We ran PBE on half-Heusler MnNiSb (F-43m) and found that its enthalpy of formation is -0.18 eV atom⁻¹.
When NiSbTi (F-43m, No. 216) is calculated with r2SCAN, the cohesive energy (E<sub>c</sub>) is 4.50 eV atom⁻¹.
We ran r2SCAN on A15 V3Ge (Pm-3n) and found that its V spin moment is 0.13 μB.
As measured, NiS5Ta2 (Cmcm) has a band gap of 0.27 eV (orthorhombic layered Cmcm, single crystal, infrared spectroscopy). When NiS<sub>5</sub>Ta<sub>2</sub> (Cmcm, No. 63) (on the HSE06 structure) is calculated with r²SCAN with spin-orbit coupling, the theoretical direct gap E<sub>g</sub>^dir is 0.08 eV.
When La2O7Zr2 (Fd-3m) is measured, a = 10.868 Å (pyrochlore, powder, XRD Rietveld refinement). We ran LDA on La<sub>2</sub>O<sub>7</sub>Zr<sub>2</sub> (Fd-3m, No. 227) and found that its a is 10.654 Å.
Experiment gives SrAl2O4 (P21) a = 8.444, b = 8.822, c = 5.16 Å (298 K, powder diffraction, on the paper's own axes). When SrAl2O4 (P21) is calculated with PBEsol, the a is 5.167 Å, the b-axis lattice constant is 8.799 Å and the unit-cell edge length c is 8.426 Å.
We ran HSE06+D3 on chalcopyrite AlCuSe<sub>2</sub> and found that its enthalpy of formation is -0.76 eV atom⁻¹.
Experimentally, PtSc (Pm-3m) has a volume of 17.48 Å³/atom (diffraction). We ran LDA on B2 PtSc and found that its atomic volume is 16.8 Å³ per atom.
Experiment gives Fe2MnO4 (Fd-3m) a = 8.499 Å (jacobsite, spinel, 298 K, X-ray diffraction). When spinel Fe<sub>2</sub>MnO<sub>4</sub> is calculated with optB88-vdW, the a is 8.417 Å.
We ran vdW-DF2 on pyrite CoS<sub>2</sub> and found that its second-order elastic constant C<sub>33</sub> is 124 GPa, its second-order elastic constant C<sub>44</sub> is 54.6 GPa and its second-order elastic constant C<sub>66</sub> is 54.6 GPa.
We ran HSE06 on O<sub>12</sub>Rb<sub>2</sub>Se<sub>4</sub>Zn<sub>3</sub> (P2<sub>1</sub>/c, No. 14) and found that its enthalpy of formation is -1.26 eV atom⁻¹.
We ran r2SCAN on galenobismutite (Bi<sub>2</sub>PbS<sub>4</sub>) (remark: it relaxed far from the starting structure) and found that its cohesive energy (E<sub>c</sub>) is 3.22 eV atom⁻¹.
When CdEuGeS<sub>4</sub> (Ama2, No. 40) is calculated with r²SCAN+D3, the a is 10.139 Å, the b-axis lattice constant is 10.054 Å and the unit-cell edge length c is 6.445 Å.
When YNiAl2 (Cmcm) is calculated with r²SCAN+D3, the enthalpy of formation is -0.68 eV atom⁻¹.
When olivine-type Cd<sub>2</sub>GeO<sub>4</sub> (Pnma, No. 62) (on the r2SCAN structure) is calculated with r²SCAN with spin-orbit coupling, the theoretical direct gap E<sub>g</sub>^dir is 1.75 eV.
As measured, CdP4 (P21/c) has a = 5.27, b = 5.19, c = 7.66 Å (X-ray diffraction, on the paper's own axes). We ran LAK on CdP<sub>4</sub> (P2<sub>1</sub>/c, No. 14) and found that its a is 5.391 Å, its b-axis lattice constant is 5.240 Å, its unit-cell edge length c is 7.738 Å and its β is 99.26 degrees.
We ran rev-vdW-DF2 on Th3P4-type Nd<sub>3</sub>Te<sub>4</sub> (remark: 4f levels left out) and found that its theoretical band gap E<sub>g</sub> is 0.00 eV.
In experiments on Be12Ti (I4/mmm), a = 7.35, c = 4.19 Å (powder diffraction). When tetragonal Be<sub>12</sub>Ti is calculated with AM05, the a is 7.315 Å and the unit-cell edge length c is 4.129 Å.
When CaO (Fm-3m) is measured, the zone-centre LO phonon is 577 cm⁻¹. When rock salt CaO is calculated with PBE0, the maximum phonon frequency at Γ with the non-analytical term correction is 571 cm-1 and the ω<sub>LO</sub>(Γ) is 571 cm-1.
Measurements on Pd3Si (Pnma) find a formation enthalpy of -253 kJ/mol (298 K). When Fe3C-type Pd<sub>3</sub>Si is calculated with BLYP, the enthalpy of formation is -0.48 eV atom⁻¹.
When L12 CoPt<sub>3</sub> is calculated with MS2, the bulk modulus B is 262 GPa.
We ran B3LYP on rhombohedral F<sub>3</sub>Ti (R-3c, No. 167) and found that its Ti spin moment is 0.72 μB.
When BLi<sub>2</sub>Pd<sub>3</sub> (P4<sub>3</sub>32, No. 212) is calculated with HSE06, the enthalpy of formation is -0.52 eV atom⁻¹.
As measured, Al2O3 (R-3c) has a volume of 8.50 Å³/atom (diffraction). We ran r²SCAN+rVV10 on corundum (Al<sub>2</sub>O<sub>3</sub>) and found that its atomic volume is 8.5 Å³ per atom.